Calculated properties

[HSE06] triclinic TeSe3O in P1, -1% biaxial strain in the (010) plane: lattice constant a = 4.454 Å, lattice constant b = 6.531 Å, lattice constant c = 10.35 Å, density = 4.349 g/cm³, mean distance to the nearest neighbour = 2.163 Å, shortest distance from Te to its first shell of neighbours = 1.828 Å
[r2SCAN] tetragonal CuRh2Zr in P4/mmm: resistivity from phonons at 300 K (in the basal plane) = 17.39 μΩ cm, resistivity from phonons at 300 K (along c) = 25.64 μΩ cm, electron-phonon coupling constant λ = 0.299, electrons' mean free path at 300 K = 7.554 nm
[PBEsol] monoclinic SrTeF6 in C2/m: calculated smallest direct gap = 4.396 eV
[MACE-MPA-0 (machine-learned potential)] rhombohedral Zn2Hg2SSe3 in R3m (remark: without LO-TO splitting): highest zone-center phonon frequency = 260 cm⁻¹
[HSE12] orthorhombic PbGa2MgN4 in Pmm2, on the lattice of MgGa2SnN4: calculated band gap = 1.57 eV
[rSCAN] orthorhombic NaK2I3 in Immm (remark: doubtful: it includes the strain energy of another functional's geometry): formation energy = -1.72 eV per atom
[r2SCAN] orthorhombic InLaOTe2 in Aem2: mean electron effective mass = 0.70 electron masses
[PBEsol] trigonal CaSrNBr in P-3m1: formation energy = -1.47 eV per atom
[PET-MAD-S 1.6 (machine-learned potential)] rhombohedral WNa3O3F3 in R3, +2.4% uniaxial strain along [0001]: energy relative to the unstrained cell = 1.351 meV/atom, uniaxial stress, positive in tension = 1.362 GPa
[PBEsol] orthorhombic TlAl2Ir3Mn3Ta3 in Imm2, -0.75% biaxial strain in the (001) plane: lowest optical phonon at the zone centre (negative if imaginary) = 89.11 cm⁻¹
[PBEsol] tetragonal AlLaLi2O4 in I-42m, +0.8% biaxial strain in the (110) plane: energy relative to the unstrained cell = 0.740 meV/atom, mean in-plane stress, positive in tension = 1.317 GPa
[r2SCAN] BeNbOsGa in F-43m (remark: without LO-TO splitting): highest zone-center phonon frequency = 351 cm⁻¹
[HSE06] In2CoNiSb2 in R3m: volume = 19.4 Å³ per atom
[r2SCAN] monoclinic Cu2RbCs3P2 in Pm, -3.6% biaxial strain in the (100) plane, other dimensions held: calculated smallest direct gap = 1.116 eV
[HSE06+D3] 3R-molybdenum diselenide (remark: without LO-TO splitting): highest zone-center phonon frequency = 371 cm⁻¹ [measured: MoSe2 (bilayer, P63/mmc): highest zone-centre phonon 354 cm⁻¹ (few layers, 2 layers, 4 K, near-resonant Raman)]
[rev-vdW-DF2] rhombohedral ordered Si0.5Ge0.1Sn0.4 in R3m, at 4 GPa: calculated band gap = 0.00 eV
[PET-MAD-S 1.6 (machine-learned potential)] ThSiSe in I4/mmm, +4.5% shear strain between [110] and [001]: lowest optical phonon at the zone centre (negative if imaginary) = -89.05 cm⁻¹
[PBEsol] rhombohedral WIn6O12 in R-3, +1.5% biaxial strain in the (0001) plane: calculated smallest direct gap = 2.072 eV
[PBEsol] tetragonal CuRuMo2 in P4mm: density of states within about 0.2 eV of the Fermi level = 1.015 states/eV per atom, mean Fermi velocity = 2.588 10⁵ m/s, shear modulus (Hill average) = 63.03 GPa, Young's modulus (Hill average) = 175.2 GPa, elastic constant C11 = 316.5 GPa, elastic constant C12 = 262.6 GPa
[r2SCAN] tetragonal CaKRbH4 in I4mm, +5.4% shear strain between [001] and [100]: static dielectric constant = 10.8
[HSE06] cubic CdPtV6 in Pm-3 (remark: doubtful: it includes the strain energy of another functional's geometry): formation energy = -0.09 eV per atom
[MACE-MPA-0+D3(BJ) (machine-learned potential)] rhombohedral Ga2In3P2Sb3 in R3m: formation energy = -0.03 eV per atom
[PET-OMat-S (machine-learned potential)] orthorhombic Ga2In2As2PSb in Cmm2: volume = 27.4 Å³ per atom
[HSE06] tetragonal iron monophosphide in I41md: net magnetic moment = 0.86 μB per atom